Calculated properties

| crystal | space group | case | expt. | method | remark | result |
|---|---|---|---|---|---|---|
| CoCuAl2 | P4/mmm, tetragonal | - | - | MACE-MPA-0 (machine-learned potential) | - | volume 12.3 Å³/atom |
| Mg5CdO6 | C2/m, monoclinic | neutral O vacancy defect (v_{O}) (next to 2 Cd and 4 Mg), 24-atom cell, from the pure elements | - | DFT (PBEsol) | - | formation energy 4.57 eV |
| WMo2 | Fmmm, orthorhombic | (001) surface, 13.3 Å film | - | DFT (PBEsol) | - | surface energy 3.16 J/m2 |
| Mg3Cu5 | Amm2, orthorhombic | - | - | DFT (PBE) | doubtful: the k-mesh, or the interpolation on it, may be too coarse | density of states within about 0.2 eV of the Fermi level 0.301 states/eV per atom |
| ordered Hf0.5Zr0.5SSe | Cm, monoclinic | two-dimensional structure, 2 layers | - | r2SCAN meta-GGA | - | calculated smallest direct gap 0.995 eV |
| rock-salt ScN | Fm-3m, cubic | (001) surface, 18.1 Å film | - | DFT (PBE) | - | mean distance to the nearest neighbour 2.227 Å; distance between the film's outermost nuclei 15.71 Å; shortest distance between two atoms 2.184 Å |
| RhCo | R-3m, rhombohedral | (10-10) surface, 3.8 Å film | - | DFT (PBE) | - | density of states within about 0.2 eV of the Fermi level 1.615 states/eV per atom; spin polarisation near the Fermi level -45.16 %; largest spin moment on one atom 2.039 μB |
| SrZnPF | P4/nmm | (100) surface, 8.1 Å film | - | vdW-DF2 | doubtful: it includes the strain energy of another functional's geometry | surface energy 0.87 J/m2 |
| 4H-SiC | - | (10-10) surface, 5.3 Å film, hydrogen-capped | - | BLYP | - | electron affinity 1.54 eV |
| TiSi | Cmmm, orthorhombic | (100) surface, 5.4 Å film | - | DFT-LDA | doubtful: it includes the strain energy of another functional's geometry | surface energy 1.97 J/m2 |
| CdHgZnTe3 | P3m1, trigonal | - | - | Stillinger-Weber (force field) | - | bulk modulus 46 GPa |
| MgPb3I8 | P2/m, monoclinic | two-dimensional structure, 2 layers | - | PET-MAD-S 1.6+D3(BJ) (machine-learned potential) | - | cleavage energy 0.18 J/m2 |
| beta-MoSi2 | P6222 | (11-20) surface, 8.4 Å film | - | DFT (PBEsol) | - | calculated band gap 0.00 eV |
| B20 RuGe | P2_13, cubic | (001) surface, 9.7 Å film | - | revPBE | doubtful: it includes the strain energy of another functional's geometry | surface energy 1.47 J/m2 |
| MnP-type NiSi | Pnma | (100) surface, 12.8 Å film | NiSi (Pnma): work function = 4.82 eV | DFT (PBEsol) | - | work function 4.88 eV |
| BiSbS3 | P2_1/m, monoclinic | - | - | r2SCAN meta-GGA | - | calculated band gap 0.70 eV |
| Cr3Si | Pm-3n | Ga substituting for Si, 1 in 8 | - | vdW-DF-cx | doubtful: it includes the strain energy of another functional's geometry | substitution energy 1.32 eV |
| KYS2 | R-3m | (11-20) surface, 8.1 Å film | KYS2 (R-3m): band gap = 4.01 eV (doped, band edge in photoluminescence excitation) | HSE06@PBE | - | calculated band gap 3.68 eV |
| BaSrFe4P3Br3 | Amm2 | - | - | r2SCAN meta-GGA | - | density of states within about 0.4 eV of the Fermi level 0.402 states/eV per atom; spin polarisation near the Fermi level -31.06 %; largest spin moment on one atom 2.856 μB |
| 2H-WS2 | P63/mmc | sheet, 2 layers | bulk WS2 (P63/mmc): smallest direct gap = 1.98 eV (300 K, A exciton transition energy, exciton binding not added) | vdW-DF-cx | - | calculated smallest direct gap 1.845 eV |
| GeSn2N4 | I-42d, tetragonal | - | - | GLLB-SC | - | electron effective mass 0.13 m_e |
| PbGeC2 | P-4m2 | neutral H interstitial, 32-atom cell, from the pure elements | - | DFT (PBE) | doubtful: it includes the strain energy of another functional's geometry | formation energy 1.43 eV |
| ordered WReS2Te0.5Se1.5 | Pm, monoclinic | - | - | PBE+D3(BJ) | - | mean distance from Se to its 3 nearest neighbours 2.534 Å; mean distance from Te to its 3 nearest neighbours 2.733 Å |
| Cd2YBiO4Br2 | Pm, monoclinic | - | - | revPBE | doubtful | electron effective mass 1.14 m_e |